Calculated properties

1. SnCdNa2Br6 [R3]: SCAN+rVV10 calculated widest band gap in the vicinity of the Fermi level 2.515 eV, calculated E_LUMO − E_HOMO 2.515 eV
2. VNaCs2F6 [R-3m]: r²SCAN unit cell dimension a 6.261 Å, c-axis length 30.31 Å; vs experiment: a = 6.24, c = 30.48 Å (Cs2NaCrF6 type, powder diffraction)
3. thortveitite-type yttrium disilicate: HSE calculated widest band gap in the vicinity of the Fermi level 6.624 eV, calculated E_LUMO − E_HOMO 6.624 eV
4. ordered LaP0.2As0.8 [Immm]: PET-OMat-S (machine-learned potential) GH 36.93 GPa, E_VRH 92.94 GPa, Hill-averaged Poisson ratio 0.258, vL (polycrystal) 4.417 km s⁻¹, S-wave velocity of the polycrystalline material 2.521 km s⁻¹, Debye temperature from elastic wave velocities 270.6 K
5. Ru3Ta2La [P4/mmm], (110) slab, film 4.4 angstroms in thickness: r2SCAN+SOC (remark: doubtful) density of states within about 0.2 eV of the Fermi energy 0.760 states/eV per atom
6. AlInPSb [P3m1], Sb-site Bi (Bi(Sb)), dopant: Bi, 5.56%: r2SCAN+rVV10 density of states within about 0.4 eV of the Fermi energy 0.071 states/eV per atom
7. Ga4BNP4 [Cm], neutral P vacancy (V(P)) (site 1 of 4), calculated in a cell of 30 atoms: WC total spin magnetic moment of the cell 0.996 μ_B, maximum local spin moment 0.174 μ_B
8. InCuPd6 [P4/mmm], Pd-site Zn (Zn(Pd)) (next to 2 Cu, 2 In and 8 Pd), 1 of 24 replaced: r²SCAN c-axis length 7.866 Å, mean distance between the dopant and its 12 nearest neighbours 2.743 Å, change in cell volume per atom -0.198 %
9. Mo4Hf2CN5 [C2], neutral N vacancy (V(N)) (site 2 of 3), 36-site supercell, all Δμ = 0 relative to the elemental phases: GGA-PBEsol ΔEf 2.98 eV
10. TiZr2Ga2 [P4/mbm]: GGA-PBEsol second-order elastic constant C13 90.79 GPa, second-order elastic constant C33 172.9 GPa, second-order elastic constant C44 106.6 GPa, highest Γ-point phonon frequency of the simulation cell 271.1 cm⁻¹, maximum local spin moment 0.637 μ_B, Hill-averaged Poisson ratio 0.240
11. ScKO2 [P63/mmc]: DFT-LDA calculated bandgap 3.57 eV
12. tungsten dichloride dioxide [Cc], 2D form, thickness of 2 layers: HSE calculated direct gap Eg,dir 3.296 eV; vs experiment: bulk WO2Cl2 (Cc): band gap = 2.8 eV (UV-vis diffuse reflectance)
13. NiPt2W [I4/mmm]: MACE-MPA-0 (machine-learned potential) GH 116.2 GPa, E_VRH 308.9 GPa, second-order elastic constant C11 406.8 GPa, second-order elastic constant C12 260.5 GPa, second-order elastic constant C13 230.8 GPa, second-order elastic constant C33 456.4 GPa
14. Ag4Cu3 [R3m], neutral Cu interstitial, 28-atom cell: r²SCAN density of states within about 0.4 eV of the Fermi energy 0.272 states/eV per atom
15. HInO2 [P213], neutral In vacancy (V(In)), 64-site supercell, all Δμ = 0 relative to the elemental phases: r²SCAN ΔEf 8.38 eV
16. CuAg5 [Cm], (010) slab, film 5.6 angstroms in thickness: r²SCAN (remark: doubtful) density of states within about 0.2 eV of the Fermi energy 0.344 states/eV per atom
17. dimagnesium carbide [Fm-3m], (111) slab, film 12.5 angstroms in thickness: r²SCAN EA 2.00 eV
18. Al2In5PAs6 [I-4m2], neutral In interstitial (In(i)), 28-site supercell, all Δμ = 0 relative to the elemental phases: r²SCAN ΔEf 3.04 eV
19. AgCa2O6At [R3], neutral antisite At on the Ag sublattice (At(Ag)), calculated in a cell of 40 atoms: GGA-PBEsol calculated widest band gap in the vicinity of the Fermi level 0.371 eV, calculated E_LUMO − E_HOMO 0.000 eV
20. TaFeCaO5 [C2/c], neutral O vacancy (V(O)) (site 1 of 3), calculated in a cell of 32 atoms: PBEsol+SOC (remark: doubtful) total spin magnetic moment of the cell 0.105 μ_B, maximum local spin moment 3.651 μ_B, max. abs. orbital moment on a single atom 0.114 μ_B
21. La2Ni3PtGe4 [P-4m2]: r2SCAN+rVV10 V/N 17.4 Å³ per atom
22. AlZn2Au2, thin film exposing the (010) face, thickness ≈ 14 Å, indices referred to the ordered cell, Pd substituted for the outermost Au: GGA-PBEsol (remark: doubtful: the cells may differ in a second way, such as a distortion that only some of them made, so their differences needn't come from the stated change) E_vac − EF 4.52 eV
23. La3Y2Sn3 [P63/mcm]: SCAN+rVV10 density of states within about 0.4 eV of the Fermi energy 0.871 states/eV per atom
24. rubidium hexatitanate [C2/m], neutral O interstitial (O(i)), 42-site supercell, all Δμ = 0 relative to the elemental phases: GAM (remark: doubtful: it includes the strain energy of another functional's geometry) ΔEf 1.49 eV
25. PdIrHf2, thin film exposing the (001) face, thickness ≈ 9 Å, indices referred to the ordered cell, Rh substituted for the outermost Ir: r²SCAN E_vac − EF 4.11 eV
26. VSe2H [R3m], 2D form, thickness of 2 layers: vdW-DF3-opt1 calculated direct gap Eg,dir 1.725 eV
27. Rb2AsOF5 [I4mm]: r²SCAN (remark: doubtful) mh* (harmonic average over directions) 4.182 m_0
28. U2SbN2 [I4/mmm], (100) slab, film 3.8 angstroms in thickness: GGA-PBEsol mean distance to the closest neighbouring atom 2.331 Å, distance between the top and bottom atomic planes of the slab 3.352 Å, shortest nearest-neighbor distance 2.148 Å
29. Ga2Se2Te [Cc], neutral Te vacancy (V(Te)), calculated in a cell of 40 atoms: DD-RSH-CAM calculated widest band gap in the vicinity of the Fermi level 1.921 eV, calculated E_LUMO − E_HOMO 1.921 eV
30. CuRu3Ta2Ti2 [R3m], Cu-site Ni (Ni(Cu)), 1 of 4 replaced: r²SCAN substitution energy -0.53 eV
31. W3VNb4 [Cmmm]: MACE-MPA-0 (machine-learned potential) incompressibility 238 GPa
32. Ga2Al2La3 [Immm]: HSE calculated bandgap 0.00 eV